DFT results

B2 AuY / r2SCAN / volume per atom: 23.0 Å3/atom; vs observed: volume 22.54 Å³/atom (diffraction)
rhombohedral CuTi (R-3m) / PET-MAD-S 1.6 (machine-learned potential) / volume per atom: 14.1 Å3/atom; vs observed: CuTi (P4/mmm): volume 14.08 Å³/atom (diffraction)
NaCl-type PTm / r2SCAN+D4 (remark: not the ground state) / D(E) averaged from about 0.2 eV below to about 0.2 eV above EF: 2.520 states/eV per atom / Fermi-surface average of vF: 1.154 10⁵ m/s / spin polarization around the Fermi energy: -91.61 % / max. atomic spin moment ms: 1.673 μB
4H-Ag / LDA (remark: doubtful) / Fermi-surface average of vF: 12.99 10⁵ m/s
cubic CoMo (Pm-3m) / r2SCAN (remark: not the ground state) / magnetic moment: 1.27 μB/atom
GeSb2Te4, isolated sheet, +2% uniaxial strain along the shortest lattice vector / rSCAN (remark: doubtful) / EA: 4.41 eV
InSbSTe2 (R3m) / LDA / volume per atom: 27.2 Å3/atom
rhombohedral AsC2CuO6 (R-3) / SevenNet-0 (machine-learned potential) / volume per atom: 10.4 Å3/atom
orthorhombic Al2GaO6Sc (Pmma), Pmma ordering, 67% unlike pairs / rSCAN (remark: doubtful: it includes the strain energy of another functional's geometry) / configurational energy (Imm2 ordering taken as zero): 14.64 meV per atom
orthorhombic ordered InP0.75As0.25 (Amm2) / LDA / volume per atom: 25.3 Å3/atom
GaSc2BN4 (Pm), on the lattice of GaAl2BN4 / PBE / electron effective mass: 0.61 m0
trigonal Al2Cu (P-3m1), (0001) plane strained biaxially by +1% / PBE / D(E) averaged from about 0.2 eV below to about 0.2 eV above EF: 0.232 states/eV per atom / Fermi-surface average of vF: 10.23 10⁵ m/s
PtSSe (P-1), P-1 order with 62% unlike pairs / PBE+D3(BJ) / theoretical density: 9.106 g/cm^3 / mean NN distance: 2.437 angstrom / cell parameter a: 6.018 angstrom / b lattice parameter: 6.032 angstrom / lattice parameter c: 7.349 angstrom
rock-salt FRb (Fm-3m) / RPBE+D3 / volume per atom: 25.5 Å3/atom; vs observed: volume 22.43 Å³/atom (diffraction)
tetragonal Al2NbNi9 (P4/mmm), under uniaxial strain of -1.5% in the [100] direction / optB88-vdW (remark: doubtful) / D(E) averaged from about 0.4 eV below to about 0.4 eV above EF: 0.528 states/eV per atom
triclinic GeS3SeSn (P1) / PBEsol (remark: doubtful) / harmonic mean of the directional hole effective masses: 0.514 m0
Sc3YB2N6 (Cm) / PBEsol / harmonic mean of the directional hole effective masses: 1.500 m0
Sr2ZrSnO6 (P4/mmm) / r2SCAN / theoretical minimum direct band gap: 4.182 eV
monoclinic AgF11FeHf2 (C2/m) / PBE+U / magnetic moment: 0.27 μB/atom
rhombohedral ErLiSe2 (R-3m), (0001) plane strained biaxially by -1.2% / PBE / volume per atom: 22.8 Å3/atom
orthorhombic Mn2Ni6Zr3 (Pmmn) / PBE / cell parameter a: 4.877 angstrom / b lattice parameter: 8.388 angstrom / lattice parameter c: 7.582 angstrom
AlSn (P-6m2) / SevenNet-0 (machine-learned potential) / ΔHf: 0.17 eV/atom
orthorhombic N3PSn (Amm2) / LDA / minimum optical phonon frequency ω_min at the Γ point (imaginary modes negative): -104.8 cm⁻¹
orthorhombic AsNa (P2_12_12_1) / PBEsol (remark: doubtful: the cell may not be fully relaxed) / b lattice parameter: 6.177 angstrom / lattice parameter c: 10.46 angstrom
Nb3CO2 (P-3m1) / PBEsol / ΔHf: -1.35 eV/atom
spinel Cr3O4 (Fd-3m), at 8 gigapascals / PBEsol (remark: doubtful) / D(E) averaged from about 0.4 eV below to about 0.4 eV above EF: 0.372 states/eV per atom / spin polarization around the Fermi energy: -85.47 % / max. atomic spin moment ms: 3.072 μB
monoclinic PtSi4Ti3 (Pm) / PET-OMAD-S (machine-learned potential) / bulk elastic modulus: 150 GPa
ordered W0.5Mo0.5Se2, isolated sheet, εyy = +2.25%, other strain components zero, y in-plane and ⊥ shortest lattice vector / WC / E_vac − E_VBM: 5.31 eV
Ge8SSe3Te4 (Pm) / rev-vdW-DF2 / minimum first-shell coordination distance d_min of S: 2.416 angstrom / maximum distance from S to its first-shell neighbors: 2.558 angstrom
beta-Si3N4 (P63/m), +0.75% biaxial strain in the (0001) plane / GFN1-xTB (tight binding) / electron effective mass: 1.24 m0; vs observed: Si3N4 (amorphous): electron mass 0.5 m_e (film, approximate value)
cubic Se (Pm-3m), (001) plane strained biaxially by +3.6% / PBE (remark: doubtful) / Fermi-surface average of vF: 14.07 10⁵ m/s / E_strain: 25.04 meV per atom
rhombohedral BiLi4Nb2O12Ta (R3), under uniaxial strain of -3% in the [0001] direction / PBE0@PBE / theoretical Eg: 4.50 eV